crystal	symmetry	method	formation energy from the elements [eV/atom]	experiment
tetragonal WSi2	I4/mmm	DFT (r2SCAN)	-0.31	formation enthalpy -0.318 eV/atom (C11 tetragonal)
PdS<sub>2</sub>O<sub>7</sub>	#118	vdW-DF-cx	-0.96	-
SnAl<sub>2</sub>Mn	#59	DFT (r2SCAN)	-0.13	-
CuAg<sub>2</sub>SbO<sub>4</sub>	#91	r2SCAN+rVV10	-0.82	-
MAB phase AlMn<sub>2</sub>B<sub>2</sub>	-	DFT (r2SCAN)	-0.40	-
Cs6LiTl5Sn7	Cm	DFT (r2SCAN)	-0.29	-
chalcopyrite FeCuS<sub>2</sub>	-	DFT (r2SCAN)	-0.54	formation enthalpy -194 kJ/mol (at 298.15 K, from equilibrium measurements)
NiYBaO<sub>4</sub>	#12	r2SCAN+U	-2.67	-
ZnLa<sub>2</sub>SrO<sub>5</sub>	#127	DFT (r2SCAN)	-2.94	-
ZnPdNa	#91	DFT (r2SCAN)	-0.34	-
tetragonal Al<sub>2</sub>S<sub>3</sub>	-	DFT (r2SCAN)	-1.24	Al2S3 (P61): formation enthalpy -172.9 kcal/mol (298 K, combustion microbomb calorimetry)
Bi2Pa2NpHfO12	C2/m	hybrid DFT (HSE06)	-2.99	-